Calculated properties

[GGA-PBEsol] RuTi2Zn (P4/mmm) (remark: without LO-TO splitting): highest optical phonon frequency at Γ = 308 1/cm
[PET-OMAD-S (machine-learned potential)] Se3Y2 (P21/m) (remark: without LO-TO splitting): highest optical phonon frequency at Γ = 227 1/cm
[r²SCAN] AgLaSi (I41md), biaxial ε∥ = +1.2%, (001) plane (remark: without LO-TO splitting): highest optical phonon frequency at Γ = 289 1/cm
[PET-OMat-S (machine-learned potential)] Ca2Zn4B4ON (Cmmm), on the lattice of Ca2Co4B4ON (remark: without LO-TO splitting): highest optical phonon frequency at Γ = 1661 1/cm
[GGA-PBEsol] Al3PTe2 (I4/mmm) (remark: without LO-TO splitting): highest optical phonon frequency at Γ = 389 1/cm
[HSE] Ag2MgSe4Sn (I-42m), biaxial ε∥ = +1%, (100) plane (remark: without LO-TO splitting): highest optical phonon frequency at Γ = 279 1/cm
[r²SCAN] Au2CuFrSe2 (C2/m), +2% strain along the [010] axis, no transverse cell relaxation (remark: without LO-TO splitting): highest optical phonon frequency at Γ = 301 1/cm
[r²SCAN] B2NP (R3m), +0.75% biaxial strain in the (0001) plane (remark: without LO-TO splitting): highest optical phonon frequency at Γ = 1093 1/cm
[GGA-PBEsol] Al3AsIn4P6 (Cm) (remark: without LO-TO splitting): highest optical phonon frequency at Γ = 429 1/cm
[PET-MAD-S 1.6 (machine-learned potential)] GePt (C2/m), at 2 GPa (remark: without LO-TO splitting): highest optical phonon frequency at Γ = 285 1/cm
[BEEF-vdW] CoTi5 (P4/mmm) (remark: without LO-TO splitting): highest optical phonon frequency at Γ = 285 1/cm
[r²SCAN+D3(BJ)] HfZr3Se6Te2 (P3m1), -1.5% biaxial strain in the (0001) plane (remark: without LO-TO splitting): highest optical phonon frequency at Γ = 268 1/cm
[PET-OMat-S (machine-learned potential)] Ba2Cu2In (Immm) (remark: doubtful: it relaxed to a cell whose proportions differ from the given one's by over 8%; without LO-TO splitting): highest optical phonon frequency at Γ = 117 1/cm
[rVV10] 2H-Se2W, +1.5% shear, axes [11-20] and [0001] (remark: without LO-TO splitting): highest optical phonon frequency at Γ = 290 1/cm [experiment: unstrained Se2W (P63/mmc): highest zone-centre phonon = 310 cm⁻¹ (resonant Raman scattering)]
[HSE] MgSe3TeZn3 (Pm) (remark: without LO-TO splitting): highest optical phonon frequency at Γ = 300 1/cm
[r²SCAN+D3(BJ)] chalcopyrite BCuSe2, (001)-plane biaxial strain: +1.5%, cell clamped out of plane (remark: without LO-TO splitting): highest optical phonon frequency at Γ = 569 1/cm